Simulation summary

Experimentally, KSmF4 (Pnma) has a = 6.24, b = 3.73, c = 15.57 Å (diffraction, on the paper's own axes). When potassium samarium fluoride (KSmF4) (space group Pnma) is calculated with DFT-PBEsol, the cell parameter a is 6.166 Å, the b-axis lattice constant is 3.674 Å, the lattice parameter c is 15.32 Å, the density is 5.079 g/cm³, the mean nearest-neighbour distance is 2.360 Å and the shortest interatomic distance is 2.241 Å.

When Ga substituting for Cr in Cu2CoCrO4 (space group C2/m) (1 in 4) is calculated with DFT-HSE06, the cell parameter a is 5.028 Å, the b-axis lattice constant is 2.914 Å, the lattice parameter c is 11.32 Å, the average of the 6 shortest interatomic distances from the doping site is 1.965 Å and the lattice volume change on a per-atom basis is 0.231 %.